Simulation summary

Crystal, Space group, System, Functional, Remark, Result, lab value
cadmium mercury telluride Cd4HgTe5, No. 44, [100] axis strained uniaxially by +0.5%, DFT-r2SCAN, -, harmonic average of the effective mass of holes over crystal directions 0.158 m_0; strain energy 0.077 meV atom⁻¹; uniaxial tensile stress (negative in compression) 0.196 GPa, -
Si5GeN8, No. 6, "biaxial ε∥ = +2%, (001) plane", DFT-PBE, -, harmonic average of the effective mass of holes over crystal directions 1.072 m_0; average in-plane stress (σxx + σyy)/2 (tensile > 0) 8.183 GPa, -
MgSnN2 (magnesium tin nitride), No. 156, -, DFT-PBEsol, -, elastic stiffness coefficient c44 48.16 GPa, -
tungsten tin selenide WSnSe4, No. 31, at p = 2 GPa, rev-vdW-DF2, -, cell length a 3.544 Å; lattice parameter b 6.862 Å; lattice constant c 11.49 Å; theoretical density 7.349 g/cc; average nearest-neighbor distance ⟨dNN⟩ 2.546 Å; shortest center-to-vertex distance in the Sn coordination polyhedron 2.712 Å, -
CoF2 (cobalt(II) fluoride), No. 136, "biaxial ε∥ = +1.6%, (001) plane", HSE03, -, calculated VBM–CBM gap 4.53 eV, -
magnesium beryllium arsenide MgBe2As2, No. 164, -, DFT (LDA), -, minimum optical phonon frequency ω_min at the Γ point (imaginary modes negative) 98.68 cm-1; ε∞ (isotropic average) 10.65; direction-averaged n(0) 3.264; birefringence (ne − no) 0.049, -
wurtzite ZnO, P63mc, -0.5% uniaxial strain along [0001], DFT-PBE, without LO-TO splitting, ω_max(Γ) 512 cm-1, "unstrained ZnO (P63mc): highest zone-centre phonon = 551.7 cm⁻¹ (single crystal, 10 K, inelastic neutron scattering)"
Hf3SiO8, Pmm2, -, DFT-PBEsol, doubtful, harmonic average of the effective mass of holes over crystal directions 1.303 m_0, -
SnZnO2, P4mm, -, PBE+D3, -, E_form -1.28 eV/atom, -
CoBi2O6, P1, -, PBE+U, -, volume 13.1 Å³ per atom, -
GaP (gallium phosphide), No. 166, "biaxial ε∥ = +3.6%, (0001) plane", DFT-PBEsol, doubtful, total (electronic + ionic) dielectric constant 14.7, "unstrained GaP (zincblende, F-43m): static permittivity = 11.1 (298 K)"
magnesium nickel titanium oxide MgNiTi2O6, No. 146, at p = 7.5 GPa, PET-OMat-S (machine-learned potential), -, volume 10.0 Å³ per atom, -
Rh-Pt compound RhPt, No. 166, "biaxial ε∥ = -1.6%, (0001) plane", DFT-r2SCAN, -, N(E) within ~0.2 eV of EF 1.623 states/eV per atom; Fermi velocity averaged over the Fermi surface 4.424 10⁵ m/s; average in-plane stress (σxx + σyy)/2 (tensile > 0) -7.728 GPa, -
LiAsBr4, No. 12, -, PET-OMAD-S+D3(BJ) (machine-learned potential), -, B0 23 GPa, -
Au10NiPb3O12, C2, -, PBE+U, -, volume 15.7 Å³ per atom, -
Sr2ZrNbO6, I4/m, -, SCAN, -, N(E) within ~0.2 eV of EF 0.240 states/eV per atom, -
Ge4Si, No. 74, -, GFN1-xTB (tight binding), doubtful: the gap is so narrow that the bands may be crossed or inverted, calculated VBM–CBM gap 0.03 eV, "Ge0.8Si0.2 (diamond, random alloy, Fd-3m): band gap = 0.85 eV (300 K)"
3R-RhCuO2, -, under +0.75% shear between [0001] and [1-100], DFT-PBEsol, doubtful, harmonic average of the effective mass of holes over crystal directions 1.955 m_0, -
HfZrCN, P-6m2, -2% biaxial strain in the (0001) plane, MACE-MPA-0 (machine-learned potential), -, volume 12.1 Å³ per atom, -
gallium aluminum arsenide GaAlAs2, No. 123, -, DFT-PBEsol, -, theoretical density 5.554 g/cc; average nearest-neighbor distance ⟨dNN⟩ 2.633 Å; cell length a 3.741 Å; lattice constant c 5.266 Å; mean distance d_avg of the 6 nearest atoms from the Ga site 2.641 Å, -
CuBi, Fm-3m, -, DFT-r2SCAN, -, N(E) within ~0.2 eV of EF 0.450 states/eV per atom; Fermi velocity averaged over the Fermi surface 12.28 10⁵ m/s, -
manganese indium antimonide Mn2InSb, No. 187, -, rSCAN, doubtful: it includes the strain energy of another functional's geometry, E_form 0.00 eV/atom, -
CaWO3, Pm-3m, -, DFT-PBEsol, -, N(E) within ~0.2 eV of EF 0.320 states/eV per atom; G_Hill 49.91 GPa; VRH-averaged elastic modulus E 139.0 GPa; elastic stiffness coefficient c11 435.0 GPa; elastic stiffness coefficient c12 105.5 GPa; elastic stiffness coefficient c44 15.65 GPa, -
1T-tin diselenide, No. 164, [1-100] axis strained uniaxially by +2%, rev-vdW-DF2, without LO-TO splitting, ω_max(Γ) 224 cm-1, -
Cu-Co compound Cu5Co3, No. 187, -, DFT-r2SCAN, -, magnetization M 0.70 μB per atom, -
NaH6TeO6F, No. 146, [0001] axis strained uniaxially by -0.8%, PET-OMAD-S (machine-learned potential), -, volume 9.4 Å³ per atom, -
Bi2O2Te, I4/mmm, -, DFT-r2SCAN, -, calculated VBM–CBM gap 0.20 eV, -
Al-Sn compound Al3Sn, No. 194, -, DFT-PBEsol, -, minimum optical phonon frequency ω_min at the Γ point (imaginary modes negative) 43.25 cm-1, -
Zn2PBr, -, freestanding sheet, PW91+SOC, doubtful, E_vac − E_VBM 4.25 eV, -
Nb2Cs2I3Br3, No. 38, "biaxial ε∥ = -1%, (001) plane", SevenNet-l3i5 (machine-learned potential), without LO-TO splitting, ω_max(Γ) 297 cm-1, -
AlB5N6, Amm2, -, rev-vdW-DF2, -, cell length a 6.607 Å; lattice parameter b 2.593 Å; lattice constant c 13.76 Å; theoretical density 2.325 g/cc; average nearest-neighbor distance ⟨dNN⟩ 1.476 Å; shortest center-to-vertex distance in the N coordination polyhedron 1.378 Å, -
niobium tungsten telluride NbWTe4, No. 31, -, DFT-PBE, -, N(E) within ~0.4 eV of EF 0.368 states/eV per atom, -